DFT results

## CdInAlO4 in R3m, neutral vacancy on the O sublattice (site 2 of 4), 28-atom host supercell
PBE results
calculated largest energy gap near the Fermi level: 0.386 eV
calculated HOMO-LUMO gap: 0.044 eV

## beta-silicon nitride, In substitutional on Si, x_In = 8.33%
HSE03 results
remark: doubtful: the moment doesn't fit the electron count, so bands are partly filled on this k-mesh
calculated largest energy gap near the Fermi level: 4.849 eV
calculated HOMO-LUMO gap: 0.000 eV
total spin magnetic moment of the cell: 0.741 μ_B
largest local magnetic moment (spin contribution): 0.250 μ_B
experimental value: undoped Si3N4 (amorphous): band gap = 5.0 eV (298 K)

## rhombohedral GeSe in R3m
r2SCAN+rVV10 results
calculated largest energy gap near the Fermi level: 0.495 eV
calculated HOMO-LUMO gap: 0.495 eV
experimental value: GeSe (orthorhombic, Pnma): band gap = 1.14 eV (single crystal)

## Be4Se3S in P-43m, As substitutional on S, 1 of 4 replaced
PBE+D3(BJ) results
calculated largest energy gap near the Fermi level: 2.467 eV
calculated HOMO-LUMO gap: 0.000 eV

## rhombohedral FeF3 in R-3c, O substituting for F, 1 in 24
r2SCAN results
remark: not the ground state
calculated largest energy gap near the Fermi level: 0.566 eV
calculated HOMO-LUMO gap: 0.566 eV

## InAl2As3 in P3m1, Sn substitutional on Al (site 1 of 2), -1% equibiaxial strain in (0001) ∥ cubic {111}, replacing 1 in every 8
HSE06 results
calculated largest energy gap near the Fermi level: 0.907 eV
calculated HOMO-LUMO gap: 0.000 eV

## fluorite-type SrCl2 in Fm-3m
HSE06@PBE results
calculated largest energy gap near the Fermi level: 6.563 eV
calculated HOMO-LUMO gap: 6.563 eV
experimental value: band gap = 7.5 eV (Cl K and L2)

## CdAlGaS4 in P2, Hg substitutional on Cd (site 2 of 2), 1 of 4 replaced
HSE06@PBE results
calculated largest energy gap near the Fermi level: 3.108 eV
calculated HOMO-LUMO gap: 3.108 eV

## bismuth selenide, 2D form
HSEsol results
calculated largest energy gap near the Fermi level: 1.392 eV
calculated HOMO-LUMO gap: 1.392 eV

## CdSnSi2O7 in C2, Bi substitutional on Si, 1 of 6 replaced
PBEsol results
calculated largest energy gap near the Fermi level: 1.422 eV
calculated HOMO-LUMO gap: 0.000 eV

## spinel tin nitride in Fd-3m
HSE06 results
calculated largest energy gap near the Fermi level: 1.658 eV
calculated HOMO-LUMO gap: 1.658 eV
experimental value: band gap = 1.6 eV (powder, soft X-ray absorption and emission spectroscopy)

## Al2SeS in P-6m2, Br substitutional on Se, 1 of 8 replaced
HSE06 results
calculated largest energy gap near the Fermi level: 1.168 eV
calculated HOMO-LUMO gap: 0.000 eV

## Mg2CdZn3O6 in P3m1, P substituting for O (site 5 of 6), 1 in 18
PBE0 results
remark: doubtful: the moment doesn't fit the electron count, so bands are partly filled on this k-mesh
calculated largest energy gap near the Fermi level: 0.549 eV
calculated HOMO-LUMO gap: 0.000 eV
total spin magnetic moment of the cell: 1.5 μ_B
largest local magnetic moment (spin contribution): 0.415 μ_B

## GeSi3 in P3m1, neutral vacancy on the Si sublattice (next to 4 Si), 72-atom host supercell
GFN1-xTB (tight binding) results
calculated largest energy gap near the Fermi level: 0.278 eV
calculated HOMO-LUMO gap: 0.000 eV

## Pb3S2Te in P-3m1, Se substitutional on Te, 1 of 4 replaced
HSE06 results
calculated largest energy gap near the Fermi level: 0.704 eV
calculated HOMO-LUMO gap: 0.704 eV

## GaAl2BN4 in Fmm2
PBE+D3 results
calculated largest energy gap near the Fermi level: 2.859 eV
calculated HOMO-LUMO gap: 2.859 eV